* Mo2 Re2 Ta1 Ti1 (space group Pm, No. 6), superlattice period 2 + 2: PET-OMAD-S (machine-learned potential) shear modulus (VRH average) 64.29 GPa, aggregate Young's modulus Y (VRH) 177.1 GPa, Hill-averaged Poisson ratio 0.377, v_L (polycrystal) 4.908 km s⁻¹, S-wave velocity of the polycrystalline material 2.180 km s⁻¹, Debye temperature from elastic constants 289.3 K
* wurtzite aluminium nitride (space group P6_3mc, No. 186): DFT-PBEsol shear modulus (VRH average) 119.8 GPa, aggregate Young's modulus Y (VRH) 300.1 GPa, second-order elastic constant C11 381.4 GPa, second-order elastic constant C12 137.7 GPa, second-order elastic constant C13 107.4 GPa, second-order elastic constant C33 355.6 GPa [expt.: shear modulus 130.8 GPa, Young's modulus 350 GPa (hexagonal, ceramic), C11 410 GPa, C12 149 GPa, C13 100 GPa (wurtzite, 300 K), C33 395 GPa (wurtzite)]
* Ba2Ag2BiSb (space group P-6m2), 1 + 1 superlattice: DFT-r2SCAN shear modulus (VRH average) 26.54 GPa, aggregate Young's modulus Y (VRH) 65.46 GPa, highest Gamma-point phonon wavenumber of the calculated cell 131.4 cm^-1, Hill-averaged Poisson ratio 0.233, v_L (polycrystal) 3.311 km s⁻¹, S-wave velocity of the polycrystalline material 1.953 km s⁻¹
* Ti6AlSn (space group P-6m2), 1 + 1 superlattice: SevenNet-0 (machine-learned potential) shear modulus (VRH average) 16.20 GPa, aggregate Young's modulus Y (VRH) 46.33 GPa, highest Gamma-point phonon wavenumber of the calculated cell 209.7 cm^-1, Hill-averaged Poisson ratio 0.430, v_L (polycrystal) 5.064 km s⁻¹, S-wave velocity of the polycrystalline material 1.771 km s⁻¹
* InAl2PSb2 (space group Imm2): PET-OMat-S (machine-learned potential) shear modulus (VRH average) 28.40 GPa, aggregate Young's modulus Y (VRH) 72.06 GPa, Hill-averaged Poisson ratio 0.268, empirically estimated Vickers hardness 4.289 GPa, v_L (polycrystal) 4.576 km s⁻¹, S-wave velocity of the polycrystalline material 2.575 km s⁻¹
* Hf1 Ru1 Sc1 (space group Pmmm, No. 47), superlattice period 1 + 1: PET-OMAD-S (machine-learned potential) shear modulus (VRH average) 56.62 GPa, aggregate Young's modulus Y (VRH) 145.1 GPa, Hill-averaged Poisson ratio 0.281, v_L (polycrystal) 4.345 km s⁻¹, S-wave velocity of the polycrystalline material 2.397 km s⁻¹, Debye temperature from elastic constants 302.2 K
* Fe1 Nb1 Zr1 (space group P4/mmm, No. 123), superlattice period 1 + 1: MACE-MPA-0 (machine-learned potential) shear modulus (VRH average) 32.67 GPa, aggregate Young's modulus Y (VRH) 91.16 GPa, Hill-averaged Poisson ratio 0.395, v_L (polycrystal) 4.918 km s⁻¹, S-wave velocity of the polycrystalline material 2.048 km s⁻¹, Debye temperature from elastic constants 268.0 K
* ZrNb2Cd (space group P42/mmc): SevenNet-l3i5 (machine-learned potential) shear modulus (VRH average) 33.97 GPa, aggregate Young's modulus Y (VRH) 94.51 GPa, second-order elastic constant C11 245.0 GPa, second-order elastic constant C12 119.0 GPa, second-order elastic constant C13 112.7 GPa, second-order elastic constant C33 158.7 GPa
* CrWB8 (space group P2/m), 1 + 1 superlattice: PET-OMat-S (machine-learned potential) shear modulus (VRH average) 218.3 GPa, aggregate Young's modulus Y (VRH) 514.1 GPa, highest Gamma-point phonon wavenumber of the calculated cell 938.8 cm^-1, Hill-averaged Poisson ratio 0.177, v_L (polycrystal) 9.153 km s⁻¹, S-wave velocity of the polycrystalline material 5.731 km s⁻¹
* Lu1 S8 Ta2 Y1 (space group P2/m, No. 10), superlattice period 1 + 1: SevenNet-0+D3(BJ) (machine-learned potential) shear modulus (VRH average) 19.31 GPa, aggregate Young's modulus Y (VRH) 48.77 GPa, Hill-averaged Poisson ratio 0.263
* AlGaN2 (space group P3m1), 1 + 1 superlattice: PET-MAD-S 1.6 (machine-learned potential) shear modulus (VRH average) 118.0 GPa, aggregate Young's modulus Y (VRH) 294.5 GPa, Hill-averaged Poisson ratio 0.248, empirically estimated Vickers hardness 17.81 GPa, v_L (polycrystal) 8.612 km s⁻¹, S-wave velocity of the polycrystalline material 4.984 km s⁻¹
* Cu1 Ga1 Hg2 Se4 (space group I-42m, No. 121): SevenNet-0 (machine-learned potential) shear modulus (VRH average) 14.57 GPa, aggregate Young's modulus Y (VRH) 39.78 GPa, second-order elastic constant C11 59.49 GPa, second-order elastic constant C12 42.60 GPa, second-order elastic constant C13 43.61 GPa, second-order elastic constant C33 65.06 GPa
* ordered Fe2In0.5Ga0.5 (space group P-3m1, No. 164), superlattice period 1 + 1: PET-OMat-S (machine-learned potential) shear modulus (VRH average) 51.27 GPa, aggregate Young's modulus Y (VRH) 135.5 GPa, second-order elastic constant C11 237.2 GPa, second-order elastic constant C12 82.65 GPa, second-order elastic constant C13 68.19 GPa, second-order elastic constant C33 228.6 GPa
* Eu2 F1 H1 Li2 Te2 (space group P2_1/m, No. 11), superlattice period 2 + 2: DFT-r2SCAN shear modulus (VRH average) 26.25 GPa, aggregate Young's modulus Y (VRH) 64.55 GPa, maximum local spin moment 6.831 Bohr magnetons, Hill-averaged Poisson ratio 0.230, v_L (polycrystal) 3.598 km s⁻¹, S-wave velocity of the polycrystalline material 2.131 km s⁻¹
* Fe1 Mn1 V4 W2 (space group Pmm2, No. 25): SevenNet-0 (machine-learned potential) shear modulus (VRH average) 23.40 GPa, aggregate Young's modulus Y (VRH) 67.79 GPa, highest Gamma-point phonon wavenumber of the calculated cell 246.5 cm^-1, Hill-averaged Poisson ratio 0.449, v_L (polycrystal) 4.855 km s⁻¹, S-wave velocity of the polycrystalline material 1.480 km s⁻¹
* SrIrRhB2 (space group F222), 1 + 1 superlattice: SevenNet-l3i5 (machine-learned potential) shear modulus (VRH average) 34.75 GPa, aggregate Young's modulus Y (VRH) 96.54 GPa, highest Gamma-point phonon wavenumber of the calculated cell 742.5 cm^-1, Hill-averaged Poisson ratio 0.389, v_L (polycrystal) 4.715 km s⁻¹, S-wave velocity of the polycrystalline material 2.008 km s⁻¹
* Co2 Ir2 Rh1 (space group P4/m, No. 83), superlattice period 1 + 1: PET-OMat-S (machine-learned potential) shear modulus (VRH average) 141.9 GPa, aggregate Young's modulus Y (VRH) 347.1 GPa, Hill-averaged Poisson ratio 0.223, v_L (polycrystal) 5.072 km s⁻¹, S-wave velocity of the polycrystalline material 3.028 km s⁻¹, Debye temperature from elastic constants 424.5 K
* Ag4 As1 Bi2 P1 Sr4 (space group P3m1, No. 156), superlattice period 1 + 1: PET-MAD-S 1.6 (machine-learned potential) shear modulus (VRH average) 27.46 GPa, aggregate Young's modulus Y (VRH) 68.33 GPa, second-order elastic constant C11 103.7 GPa, second-order elastic constant C12 44.56 GPa, second-order elastic constant C13 19.17 GPa, second-order elastic constant C33 56.10 GPa
* sphalerite-type cadmium(II) selenide: Stillinger-Weber (force field) shear modulus (VRH average) 31.25 GPa, aggregate Young's modulus Y (VRH) 78.48 GPa, second-order elastic constant C11 87.50 GPa, second-order elastic constant C12 36.53 GPa, second-order elastic constant C44 35.82 GPa, Hill-averaged Poisson ratio 0.256 [expt.: CdSe (F-43m): Young's modulus 53 GPa (film, on GaSb (211)B substrate, nanoindentation); CdSe (P63mc): shear modulus 15.29 GPa (polycrystal, 295 K, from pulse-echo speeds of sound), Poisson's ratio 0.37]
* Bi1 Sb1 Sc3 Te1 (space group P2/m, No. 10), superlattice period 1 + 1: PET-OMAD-S (machine-learned potential) shear modulus (VRH average) 38.76 GPa, aggregate Young's modulus Y (VRH) 98.32 GPa, Hill-averaged Poisson ratio 0.268, v_L (polycrystal) 4.315 km s⁻¹, S-wave velocity of the polycrystalline material 2.429 km s⁻¹, Debye temperature from elastic constants 275.2 K
* Hf1 In1 N2 (space group P4/mmm, No. 123), superlattice period 1 + 1: PET-OMat-S (machine-learned potential) shear modulus (VRH average) 61.27 GPa, aggregate Young's modulus Y (VRH) 165.6 GPa, Hill-averaged Poisson ratio 0.351, v_L (polycrystal) 5.029 km s⁻¹, S-wave velocity of the polycrystalline material 2.407 km s⁻¹, Debye temperature from elastic constants 346.2 K
* ordered Hf0.5Zr0.5B2 (space group P6/mmm, No. 191), superlattice period 2 + 2: PET-OMat-S (machine-learned potential) shear modulus (VRH average) 231.5 GPa, aggregate Young's modulus Y (VRH) 521.9 GPa, second-order elastic constant C11 553.6 GPa, second-order elastic constant C12 37.78 GPa, second-order elastic constant C13 124.1 GPa, second-order elastic constant C33 424.0 GPa [expt.: Hf0.5Zr0.5B2 (alloy, P6/mmm): Young's modulus 528.2 GPa (98% dense, micro-indentation)]
* Fe2 Ni2 Ta1 Zn1 (space group P-4m2, No. 115), superlattice period 2 + 2: DFT (LDA) (remark: doubtful) shear modulus (VRH average) 98.63 GPa, aggregate Young's modulus Y (VRH) 261.7 GPa, magnetocrystalline anisotropy energy (MAE, easy axis positive) 0.015 meV atom⁻¹, E_MCA/V (easy axis positive) 0.212 MJ/m³, orbital magnetic moment μ_L of the most magnetic species 0.029 Bohr magnetons, Hill-averaged Poisson ratio 0.327
* Ir1 Ni1 P2 Ta2 (space group P2_1/m, No. 11), superlattice period 4 + 4: MACE-MPA-0 (machine-learned potential) shear modulus (VRH average) 69.86 GPa, aggregate Young's modulus Y (VRH) 192.8 GPa, Hill-averaged Poisson ratio 0.380, v_L (polycrystal) 5.163 km s⁻¹, S-wave velocity of the polycrystalline material 2.271 km s⁻¹, Debye temperature from elastic constants 318.3 K
* Al2 Pt2 Rh1 (space group Cmmm, No. 65): PET-OMat-S (machine-learned potential) shear modulus (VRH average) 46.46 GPa, aggregate Young's modulus Y (VRH) 128.2 GPa, Hill-averaged Poisson ratio 0.380, v_L (polycrystal) 4.420 km s⁻¹, S-wave velocity of the polycrystalline material 1.946 km s⁻¹, Debye temperature from elastic constants 266.3 K
* Br2 Cs1 F4 Hf1 Rb1 (space group Cm, No. 8), superlattice period 1 + 1: PET-MAD-S 1.6+D3(BJ) (machine-learned potential) (remark: doubtful: it relaxed to a cell whose proportions differ from the given one's by over 8%) shear modulus (VRH average) 5.28 GPa, aggregate Young's modulus Y (VRH) 14.34 GPa, highest Gamma-point phonon wavenumber of the calculated cell 556.5 cm^-1, Hill-averaged Poisson ratio 0.359, v_L (polycrystal) 2.265 km s⁻¹, S-wave velocity of the polycrystalline material 1.064 km s⁻¹
* Au1 Ca2 O3 (space group C2/m, No. 12): SevenNet-l3i5 (machine-learned potential) shear modulus (VRH average) 37.85 GPa, aggregate Young's modulus Y (VRH) 98.20 GPa, highest Gamma-point phonon wavenumber of the calculated cell 493.7 cm^-1, Hill-averaged Poisson ratio 0.297, v_L (polycrystal) 4.582 km s⁻¹, S-wave velocity of the polycrystalline material 2.462 km s⁻¹
* RbKAgP (space group Ama2): PET-OMat-S (machine-learned potential) shear modulus (VRH average) 7.68 GPa, aggregate Young's modulus Y (VRH) 20.39 GPa, Hill-averaged Poisson ratio 0.328, v_L (polycrystal) 2.915 km s⁻¹, S-wave velocity of the polycrystalline material 1.476 km s⁻¹, Debye temperature from elastic constants 156.8 K
* Mo1 Ni3 Pd4 (space group P-4m2, No. 115): EAM (force field) shear modulus (VRH average) 36.13 GPa, aggregate Young's modulus Y (VRH) 100.6 GPa, second-order elastic constant C11 175.6 GPa, second-order elastic constant C12 142.4 GPa, second-order elastic constant C13 148.6 GPa, second-order elastic constant C33 169.3 GPa
* AgInSe2 (AISe) (space group R-3m, No. 166): DFT-PBEsol shear modulus (VRH average) 19.06 GPa, aggregate Young's modulus Y (VRH) 52.68 GPa, second-order elastic constant C11 112.7 GPa, second-order elastic constant C12 55.65 GPa, second-order elastic constant C13 58.59 GPa, second-order elastic constant C33 99.22 GPa
* Bi1 Ru3 Sb1 Ti2 (space group R3m, No. 160), superlattice period 1 + 1: MACE-MPA-0 (machine-learned potential) shear modulus (VRH average) 75.20 GPa, aggregate Young's modulus Y (VRH) 200.1 GPa, second-order elastic constant C11 312.6 GPa, second-order elastic constant C12 147.3 GPa, second-order elastic constant C13 140.4 GPa, second-order elastic constant C33 288.3 GPa
* Ga1 In3 Pd1 Pt1 (space group Cmme, No. 67), superlattice period 1 + 1: PET-MAD-S 1.6 (machine-learned potential) shear modulus (VRH average) 18.05 GPa, aggregate Young's modulus Y (VRH) 50.71 GPa, highest Gamma-point phonon wavenumber of the calculated cell 191.5 cm^-1, Hill-averaged Poisson ratio 0.405, v_L (polycrystal) 3.453 km s⁻¹, S-wave velocity of the polycrystalline material 1.381 km s⁻¹